First-principles data

[DFT-PBEsol] cubic Mg3AsH3 [#221] (remark: without LO-TO splitting): top optical phonon = 601 cm-1
[DFT-PBE] tetragonal Sr2NbSnO6 [#123]: energy of formation = -2.50 eV/atom
[PBE+U] CsLi3Fe4F12 [Pm]: calculated gap between filled and empty bands at the mesh's k-points, which can be wider than the band gap (0 if under 0.1 eV) = 3.65 eV
[PBE+D3(BJ)] As2S3 (arsenious sulfide), two-dimensional crystal, in-plane uniaxial ε = +2%, ⊥ shortest lattice translation, other dimensions kept constant: electron affinity = 3.43 eV
[DFT-r2SCAN] Bi3SbS6, sheet (remark: doubtful): electron affinity = 5.19 eV
[RPBE] orthorhombic Co3PdB2 [#42], AFM, alternating (100) planes: density of states within about 0.4 eV of the Fermi level = 1.194 states/eV per atom, largest spin moment on one atom = 0.807 μB
[DFT-PBE] tetragonal Sr2IrSnO6 [#123] (remark: doubtful: it includes the strain energy of another functional's geometry): energy of formation = -1.81 eV/atom
[DFT (LDA)] monoclinic ordered Sn0.25Ge0.75Se0.5Te0.5 [#6], biaxially strained by -1% in the (001) plane: energy relative to the unstrained cell = 1.993 meV/atom, mean in-plane stress, positive in tension = -1.304 GPa
[Stillinger-Weber (force field)] trigonal Cd3SSeTe [#156], biaxially strained by -1.5% in the (0001) plane: energy relative to the unstrained cell = 4.048 meV/atom, mean in-plane stress, positive in tension = -1.540 GPa
[SevenNet-l3i5 (machine-learned potential)] B1 carborundum: energy of formation = 0.48 eV/atom; vs measured: SiC (phase not stated): formation enthalpy = -65.3 kJ/mol (298 K)
[DFT-PBE] trigonal ordered ZnSe0.5Te0.5 [#156], uniaxial strain ε = -3.6% along [0001]: volume = 26.1 Å³/atom
[revTPSS] tetragonal KLaZr2O6 [#121]: mean electron mass = 2.86 m_e
[DFT-PBE] cubic lanthanum aluminium oxide, biaxially strained by +0.75% in the (001) plane: calculated band gap = 3.40 eV; vs measured: unstrained LaAlO3 (R-3c): band gap = 5.6 eV (single crystal, optical measurement)
[r2SCAN+D3(BJ)] trigonal ordered NbW0.5Mo0.5S4 [#156], biaxially strained by +3% in the (0001) plane: volume = 19.6 Å³/atom
[rev-vdW-DF2] monoclinic HfPtS4 [#10]: calculated smallest direct gap = 0.893 eV
[PBE+U] rhombohedral ScIn3O6 [#146]: mean electron mass = 0.27 m_e